{"compound": "CuAu-ordered GaAlAs2", "space_group": "P-4m2", "method": "DFT-r2SCAN", "GH [GPa]": 46.12, "VRH Young's modulus [GPa]": 114.6, "polycrystalline Poisson's ratio ν (Hill average)": 0.242, "longitudinal sound speed in the polycrystalline material [km/s]": 5.500, "transverse sound velocity vt of the polycrystalline aggregate [km/s]": 3.208, "θD from the mean sound velocity [K]": 373.4}
{"compound": "WVS4", "space_group": "P-6m2", "system": "neutral S vacancy (next to 3 W), 24-atom cell, from the pure elements", "method": "MACE-MPA-0 (machine-learned potential)", "remark": "doubtful: it includes the strain energy of another functional's geometry", "formation energy E_f [eV]": 2.64}
{"compound": "cubic MoBaO3", "system": "neutral vacancy on the barium sublattice (V(Ba)), supercell size: 40 atoms", "method": "DFT-r2SCAN", "remark": "doubtful: the cell's symmetry or starting geometry may have kept it from a lower structure", "average nearest-neighbor outward relaxation at the defect site [Å]": 0.005, "maximum host-atom displacement Δr_max [Å]": 0.062}
{"compound": "B4 magnesium monoxide(11-20) surface", "system": "5.0 Å thin film", "method": "DFT (LDA)", "IP [eV]": 5.50, "observed": "MgO (Fm-3m): ionisation energy 6.7 eV (MIES)"}
{"compound": "O3-ScNaO2", "method": "DFT-PBE", "a-axis lattice constant [Å]": 3.177, "c-axis lattice parameter [Å]": 16.41, "observed": "a = 3.166, c = 16.27 Å (diffraction)"}
{"compound": "Tl3NbSe4", "space_group": "I-43m", "method": "DFT-PBE", "cell volume per atom [Å³ per atom]": 32.5}
{"compound": "cadmium(II) telluride", "system": "(110) slab, thickness ~12 Å, S replacing the outermost Te atoms", "method": "HSE06@PBE", "EA [eV]": 4.44}
{"compound": "rubidium hexafluorostannate(IV)", "space_group": "P-3m1, No. 164", "system": "(10-10) surface plane, 16.1 Å thin film", "method": "HSE06@PBE", "computed minimum direct band gap [eV]": 7.594}